First-principles data

hafnium zirconium aluminum nitride HfZrAlN$_{3}$ (space group P3m1); RPBE; mean atomic volume: 11.1 Å3/atom
LiFeC2O6 (space group R32); PBE; mean atomic volume: 10.1 Å3/atom
3C-Ag; GFN1-xTB (tight binding); mean atomic volume: 18.9 Å3/atom; vs lab value: volume 17.05 Å³/atom (293 K, diffraction)
CaHfPt$_{10}$ intermetallic (space group P6/mmm); PET-OMat-S (machine-learned potential); mean atomic volume: 18.1 Å3/atom
lead zirconium hafnium oxide Pb$_{2}$ZrHfO$_{6}$ (space group Pmm2), -0.8% [001] uniaxial strain; CHGNet 0.3.0 (machine-learned potential); mean atomic volume: 14.9 Å3/atom
rhombohedral Al4C3 (space group R-3m); SevenNet-0 (machine-learned potential); mean atomic volume: 11.7 Å3/atom; vs lab value: volume 11.42 Å³/atom (diffraction)
RhNi4 (space group R-3m); PBEsol; mean atomic volume: 11.2 Å3/atom
CoFe$_{3}$ intermetallic (space group P4/mmm); MEAM (force field); mean atomic volume: 11.6 Å3/atom
GeSi7 (space group Amm2); GFN1-xTB (tight binding); mean atomic volume: 22.3 Å3/atom
HgCd$_{2}$SeTe$_{2}$ (space group I$\bar{4}$m2); Stillinger-Weber (force field); mean atomic volume: 31.7 Å3/atom
Pt5SSe6Te3 (space group P3m1), -0.5% biaxial strain in the (0001) plane; rev-vdW-DF2; mean atomic volume: 21.5 Å3/atom
scandium indium aluminum nitride ScInAl$_{4}$N$_{6}$ (space group Cm), +3% biaxial strain parallel to (001); CHGNet 0.3.0+D3(BJ) (machine-learned potential); mean atomic volume: 11.9 Å3/atom